How well do first-principles methods describe Cd(OH)Cl (P63mc)?

### Formation energy
| source | value | notes |
|---|---|---|
| MACE-MPA-0 (machine-learned potential) | -1.245 eV/atom | calculated |
| GGA-PBE | -1.102 eV/atom | calculated |
| SevenNet-l3i5 (machine-learned potential) | -1.098 eV/atom | calculated |
| GGA-PBEsol | -1.155 eV/atom | calculated |
| r2SCAN+rVV10 | -1.329 eV/atom | calculated |
| r²SCAN | -1.286 eV/atom | calculated |
| HSE06+D3 | -1.226 eV/atom | calculated |
| r2SCAN+D4 | -1.321 eV/atom | calculated |
| SevenNet-0 (machine-learned potential) | -1.162 eV/atom | calculated |
| expt. | -498 kJ/mol, or -1.29 eV/atom | formation enthalpy, powder, 298 K, observed value from the National Bureau of Standards thermochemical tables |